Computed values

| crystal | symmetry | functional | result | experiment |
|---|---|---|---|---|
| intermetallic Ti4ReAl3 | No. 139 | r²SCAN | largest atomic moment 0.34 μB; magnetisation 0.16 T; size of the spin polarisation at Fermi level 50 %; lead of parallel spins over the best other order 4 meV per magnetic atom | - |
| potassium barium oxide K2BaO2 | No. 137 | HSE | formation energy -1.5 eV/atom | - |
| terbium chromium boride TbCr2B6 | No. 71 | GGA-PBE | volume 9 Å³/atom | - |
| antiperovskite Lu3InN | No. 221 | r2SCAN+rVV10 | density 10.88 g/cm³; energy above competing phases -70 meV/atom; cohesive energy 5.43 eV/atom; states at Fermi level 0.37 per eV per atom | - |
| defect chalcopyrite CdAl2S4 | No. 82 | r2SCAN+rVV10 | density 3.13 g/cm³; energy above competing phases -29 meV/atom; cohesive energy 4.17 eV/atom | density = 3.06 g/cm³ (thiogallate) |
| nickel cobalt iron oxide NiCoFeO4 | No. 74 | r2SCAN+U | largest atomic moment 3.94 μB; magnetisation 0.49 T; lead of parallel spins over the best other order -224 meV per magnetic atom | - |
| K2AgBS3 | No. 15 | r2SCAN+rVV10 | calculated least direct gap 2.11 eV | - |
| cesium rubidium fluoride CsRb4F5 | No. 12 | HSE | calculated least direct gap 7.80 eV | - |
| Sc2Si2B | No. 65 | r²SCAN | density 3.22 g/cm³; energy above competing phases 176 meV/atom; cohesive energy 5.33 eV/atom; states at Fermi level 0.31 per eV per atom | - |
| UO2Cl | No. 63 | GGA-PBEsol | formation energy -2.7 eV/atom | UO2Cl (phase not stated): formation enthalpy = -1171.1 kJ/mol (298.15 K) |
| rubidium gold bromide RbAuBr3 | No. 139 | r2SCAN+rVV10 | volume 32 Å³/atom | RbAuBr3 (C2/m): volume = 33.93 Å³/atom (diffraction) |
| calcium cadmium sulfide CaCdS2 | No. 216 | HSE | calculated band gap 2.8 eV | - |
| RbBa2LaTe4 | P21/m | r2SCAN+rVV10 | formation energy -1.9 eV/atom | - |
| vacancy-ordered double perovskite Rb2HfCl6 | No. 225 | r²SCAN | density 3.53 g/cm³; energy above competing phases -100 meV/atom; cohesive energy 4.03 eV/atom | - |
| K2Ag2SiTe4 | No. 13 | r2SCAN+rVV10 | volume 31 Å³/atom | - |
| intermetallic LuTi2Ga4 | No. 139 | r²SCAN | shear modulus 65.5 GPa; Young's modulus 163 GPa | - |